Ge5 Sb8 Si1 (Pm, no. 6) / AM05 (remark: doubtful: it includes the strain energy of another functional's geometry) / formation energy: 0.29 eV per atom
Ru2 Th1 (Fd$\bar{3}$m, no. 227) / PET-OMat-S (machine-learned potential) / formation energy: -0.28 eV per atom; vs experimental value: formation enthalpy = -86.5 kJ/mol (give or take 0.017, by direct synthesis calorimetry)
C2 Ta1 Ti1 (P4/mmm, no. 123) / LDA / formation energy: -0.87 eV per atom
Co1 Ni4 Si10 (R$\bar{3}$m, no. 166) / PBE / formation energy: -0.39 eV per atom
FeGe2 (Fmmm) / PET-OMat-S (machine-learned potential) / formation energy: -0.06 eV per atom
In1 O5 Sr2 V1 (Ima2, no. 46) / PBE+U / formation energy: -2.63 eV per atom
Ag1 Al1 Cl1 P1 (R3m, no. 160) / r2SCAN+D3(BJ) (remark: doubtful: it includes the strain energy of another functional's geometry) / formation energy: -0.51 eV per atom
Br1 Co2 P1 (R3m, no. 160) / SevenNet-l3i5 (machine-learned potential) / formation energy: -0.11 eV per atom
Br1 Ni1 S1 (Pmmn, no. 59) / PBE (remark: doubtful: it includes the strain energy of another functional's geometry) / formation energy: -0.43 eV per atom
N7 Nb4 Ta3 (C2/m, no. 12) / MS2 (remark: doubtful: it includes the strain energy of another functional's geometry) / formation energy: -1.02 eV per atom
Bi1 O2 Sb1 Se2 (Cmmm, no. 65) / optB88-vdW (remark: doubtful: it includes the strain energy of another functional's geometry) / formation energy: -0.51 eV per atom
Ca2 Eu1 In1 N3 (Cmcm, no. 63) / PBE+U / formation energy: -0.71 eV per atom
Al1 Ga2 Sb3 (I$\bar{4}$m2, no. 119) / PW91 (remark: doubtful: it includes the strain energy of another functional's geometry) / formation energy: -0.18 eV per atom
Co1 Ni2 (Fm$\bar{3}$m, no. 225) / optB88-vdW (remark: doubtful: it includes the strain energy of another functional's geometry) / formation energy: 0.58 eV per atom
MgFeMo2O8 (C2/m) / PBE+U / formation energy: -2.21 eV per atom
Sb2O3 (P42/mcm) / PBEsol / formation energy: -1.13 eV per atom; vs experimental value: Sb2O3 (cubic, Fd-3m): formation enthalpy = -708.8 kJ/mol, or -1.469 eV/atom (298 K)
B1 Ga1 P2 (P$\bar{3}$m1, no. 164) / r2SCAN+rVV10 / formation energy: 0.25 eV per atom
O4 Pb1 Ti1 (Cmmm, no. 65) / SevenNet-0+D3(BJ) (machine-learned potential) / formation energy: -1.96 eV per atom
C4 Si3 Zr1 (P3m1, no. 156) / PBEsol / formation energy: -0.08 eV per atom
HfGeO4 (P4/mmm) / r²SCAN / formation energy: -2.38 eV per atom
Sr2ZrTiO6 (I4/m) / vdW-DF / formation energy: -3.53 eV per atom
Re1 V2 W1 Zr2 (C2/m, no. 12) / SevenNet-l3i5 (machine-learned potential) / formation energy: -0.24 eV per atom
As5 Ga6 P1 (P3m1, no. 156) / MACE-MPA-0+D3(BJ) (machine-learned potential) / formation energy: -0.33 eV per atom
Pt1 S4 Zr1 (P2/c, no. 13) / PET-OMAD-S+D3(BJ) (machine-learned potential) / formation energy: -1.02 eV per atom
Al1 As1 B1 Sb1 (R3m, no. 160) / r2SCAN+D3(BJ) / formation energy: -0.05 eV per atom
Mo1 Se4 Sn1 (P$\bar{6}$m2, no. 187) / r²SCAN (remark: doubtful: it includes the strain energy of another functional's geometry) / formation energy: -0.32 eV per atom
Mg3As2O8 (P21/c) / PBE / formation energy: -2.04 eV per atom; vs experimental value: Mg3As2O8 (phase not stated): formation enthalpy = -3092.8 kJ/mol (298 K)
Ge2 Na1 (P$\bar{3}$m1, no. 164) / PBE / formation energy: -0.03 eV per atom
PbGeNAs (P3m1) / r²SCAN (remark: doubtful: it includes the strain energy of another functional's geometry) / formation energy: 0.19 eV per atom
Li3YV4O12 (P1) / PBE+U / formation energy: -2.60 eV per atom
Ga1 Sb2 Sc1 (C222$_{1}$, no. 20) / PET-OMat-S (machine-learned potential) / formation energy: -0.43 eV per atom
As1 Co1 Rh1 (P$\bar{6}$2m, no. 189) / PBEsol / formation energy: -0.16 eV per atom